Simulation summary

At the HSE06 hybrid DFT level, Mg2Y3In in P-3m1 (remark: doubtful: it includes the strain energy of another functional's geometry) shows a formation energy of -0.35 eV/atom.
At the r2SCAN meta-GGA level, cubic BaSi2 (under biaxial strain of -1.2% in the (001) plane) shows a volume of 25.1 Å³/atom. When unstrained BaSi2 (P-3m1) is measured, the volume is 25.20 Å³/atom (diffraction).
At the HSE06 hybrid DFT level, Zr2MnIr2NiAl2 in P-4m2 shows a volume of 14.9 Å³/atom.
According to DFT (PBEsol), CoRuCu16 in C2/m has a formation energy of 0.11 eV/atom.
At the HSE06 hybrid DFT level, CaMgAg2Au3 in C2 shows a calculated band gap of 0.00 eV.
At the DFT (PBEsol) level, SrHfSb2 in R-3m shows a density of states within about 0.2 eV of the Fermi level of 0.227 states/eV per atom and a mean Fermi velocity of 6.193 10⁵ m/s.
According to GFN1-xTB (tight binding), ordered In0.2Al0.8P0.8As0.2 in I-4 has an elastic constant C44 of 41.20 GPa, a Poisson's ratio (Hill average) of 0.301, a Vickers hardness (empirical estimate) of 4.775 GPa, a longitudinal speed of sound in a polycrystal of 5.953 km/s, a transverse speed of sound in a polycrystal of 3.175 km/s and an elastic Debye temperature of 375.1 K.
At the DFT (PBEsol) level, ScPb in Pnma shows a volume of 24.5 Å³/atom.
According to DFT (PBEsol), BaTiP2 in R-3m has a density of states within about 0.2 eV of the Fermi level of 0.285 states/eV per atom, a mean Fermi velocity of 4.996 10⁵ m/s, a shear modulus (Hill average) of 39.91 GPa, a Young's modulus (Hill average) of 102.0 GPa, an elastic constant C11 of 118.1 GPa and an elastic constant C12 of 37.26 GPa.
At the rev-vdW-DF2 level, SbAs in C2/c shows a volume of 27.0 Å³/atom. Experimentally, SbAs (R-3m) has a volume of 25.35 Å³/atom (diffraction).
According to PET-OMat-S (machine-learned potential), La9Mn2Sn3 in P-3m1 (remark: without LO-TO splitting) has a highest zone-center phonon frequency of 170 cm-1.
According to DFT (PBEsol), CrRhNi2 in F222 (+2.4% biaxial strain in the (001) plane) (remark: doubtful: it relaxed to a cell whose proportions differ from the given one's by over 8%) has a volume of 11.7 Å³/atom.